r2SCAN+D3(BJ) predicts that tungsten(VI) chloride (R-3, no. 148) (external pressure of 6 GPa) (remark: doubtful) has a mean electron mass of 0.98 electron masses.
PBEsol gives Nb2Ru3Sn2 (R3m) a volume of 17.2 Å³ per atom.
HSE06 gives ordered Cs0.5Rb0.5NaSe0.5S0.5 (Amm2, no. 38) a density of 3.353 g/cm³, a mean distance to the nearest neighbour of 3.095 Å, a lattice constant a of 9.697 Å, a lattice constant b of 9.696 Å and a lattice constant c of 15.82 Å.
HSE06+D3 predicts that C4H4FN3O (P2_1/c, no. 14) (external pressure of 6 GPa) has a lattice constant a of 3.379 Å, a lattice constant b of 9.175 Å, a lattice constant c of 13.23 Å, a density of 2.150 g/cm³, a mean distance to the nearest neighbour of 1.163 Å and a shortest distance from C to its first shell of neighbours of 1.075 Å. Experiment gives C4H4FN3O (P21/c) a = 4.063 Å (single crystal, 150 K, single-crystal X-ray diffraction, on the paper's own axes).
LDA (VWN) gives ilmenite CdTiO3 (R-3) a calculated band gap of 2.89 eV. Experimentally, CdTiO3 (R-3) has a band gap of 4.03 eV (film, 174.85 nm, UV-Vis transmission).
optPBE-vdW predicts that lithium silver germanide (LiAgGe2) (P-6m2, no. 187) has an energy of formation of 0.44 eV per atom.
r²SCAN gives the Ca-Au-Hg compound CaAu4Hg2 (I4/mmm, no. 139) an energy of formation of -0.31 eV per atom.
r²SCAN predicts that ordered Mg0.8Hg0.2O (C2/m, no. 12) has a volume of 10.4 Å³ per atom.
LDA gives PbHgCu2S3Se (Cm, no. 8) a calculated band gap of 0.00 eV.
r²SCAN predicts that the Y-Ni-Sn compound Y3Ni4Sn4 (Immm, no. 71) has a density of states within about 0.4 eV of the Fermi level of 0.627 states/eV per atom.
BEEF-vdW gives Ni2UB2C (I4/mmm, no. 139) (uniaxial strain ε = +0.75% along [110]) a net moment of 0.00 μB per atom.
r²SCAN gives potassium sodium tantalum oxide (K2NaTa3O9) (P-3m1, no. 164) a calculated smallest direct gap of 2.850 eV.